Computed values

[PET-OMat-S+D3(BJ) (machine-learned potential)] CaMgAsI [Pmm2], +3% biaxial strain in the (001) plane (remark: without LO-TO splitting): ω_max(Γ) = 326 cm^-1
[PET-OMAD-S (machine-learned potential)] LaNi2Si3 [P6/mmm, No. 191], (0001) in-plane biaxial strain of +2.4%: elastic strain energy = 11.82 meV/atom, average of the two in-plane principal stresses (tension taken as positive) = 5.065 GPa
[r²SCAN] GeFe2O4 [I41/amd]: largest local spin magnetic moment μ_spin = 3.630 μ_B [measured: GeFe2O4 (Fd-3m): ordered moment = 3 μB (for Fe, give or take 0.1, in a non-coplanar order with six propagation vectors, by neutron diffraction, on a single crystal)]
[LDA] SnGeSi2O8 [C2, No. 5], (001) in-plane biaxial strain of -3% (remark: doubtful: it includes the strain energy of another functional's geometry): elastic strain energy = -8.706 meV/atom